First-principles data

DFT-r2SCAN run on Rh2MnPb (Fm-3m) finished: atomic volume = 16.1 A^3/atom [measured: volume 15.87 Å³/atom (diffraction)]
DFT-HSE06 run on SrCa3O4 (Pm-3m) finished: atomic volume = 14.7 A^3/atom
DFT-r2SCAN run on Ho4BS3 (R-3m) finished: atomic volume = 20.3 A^3/atom
DFT-r2SCAN run on Fe3Al2 (Fdd2) finished: atomic volume = 12.7 A^3/atom
DFT-r2SCAN run on Zr3Al (Pm-3m) finished: atomic volume = 21.0 A^3/atom [measured: volume 21.18 Å³/atom (diffraction)]
HSEsol run on CsErS2 (R-3m) finished: atomic volume = 27.5 A^3/atom
rev-vdW-DF2 run on SnSbSe (C2/m) finished: atomic volume = 31.7 A^3/atom
vdW-DF-cx run on Y3C2 (P-3m1) finished: atomic volume = 20.3 A^3/atom
r²SCAN+U run on knebelite (MnFeSiO4) finished: atomic volume = 11.4 A^3/atom
DFT-r2SCAN run on Re4As5S4 (F-43m) finished: atomic volume = 18.9 A^3/atom
r²SCAN+rVV10 run on triclinic CaGe2O5 finished: atomic volume = 11.2 A^3/atom [measured: volume 11.35 Å³/atom (diffraction)]
r²SCAN+rVV10 run on CsAgNpS3 (Cmcm) finished: atomic volume = 27.0 A^3/atom [measured: volume 26.86 Å³/atom (100 K, diffraction)]
r²SCAN+rVV10 run on Ca4SiP4 (P-43n) finished: atomic volume = 22.9 A^3/atom
DFT-r2SCAN run on PbBi6O12 (R-3) finished: atomic volume = 15.5 A^3/atom
r²SCAN+rVV10 run on InSbTe3 (R3m) finished: atomic volume = 32.3 A^3/atom
DFT-r2SCAN run on Sr2MnRuO6 (I4/m) finished: atomic volume = 11.8 A^3/atom
r²SCAN+U+rVV10 run on AgCr3O8 (C2/m) finished: atomic volume = 12.9 A^3/atom
r²SCAN+rVV10 run on AgAsSe2 (R-3m) finished: atomic volume = 21.1 A^3/atom [measured: volume 22.54 Å³/atom (diffraction)]
r²SCAN+rVV10 run on Y5Al (C2/m) finished: atomic volume = 30.0 A^3/atom
DFT-r2SCAN run on BaAu3Si (P4/nmm) finished: atomic volume = 22.8 A^3/atom
r²SCAN+U run on Ba2Fe2O5 (P4/mmm) finished: atomic volume = 14.3 A^3/atom
r²SCAN+U run on K4Fe(P3O9)2·4H2O (P-1) finished: atomic volume = 12.5 A^3/atom
r²SCAN+rVV10 run on zinc-blende HgTe finished: atomic volume = 34.7 A^3/atom [measured: volume 33.70 Å³/atom (diffraction)]
r²SCAN+rVV10 run on YInTe3 (R3m) finished: atomic volume = 35.3 A^3/atom
DFT-r2SCAN run on Ca6Al2O (C2/m) finished: atomic volume = 26.6 A^3/atom
DFT-HSE06 run on CaSnI4 (P2/m) finished: atomic volume = 46.0 A^3/atom
DFT-r2SCAN run on LaNi2AsN (Cmcm) finished: atomic volume = 14.6 A^3/atom
r²SCAN+U run on Ca3LaCr2Ti2O12 (P1) finished: atomic volume = 11.2 A^3/atom
DFT-r2SCAN run on LaAu3Si2 (C2/m) finished: atomic volume = 19.7 A^3/atom
r²SCAN+rVV10 run on Pr4BiTe3 (I4/mmm) finished: atomic volume = 33.2 A^3/atom
r²SCAN+rVV10 run on InSiTe3 (P-31m) finished: atomic volume = 31.3 A^3/atom
r²SCAN+rVV10 run on Cs2TiSe4 (C2/m) finished: atomic volume = 36.1 A^3/atom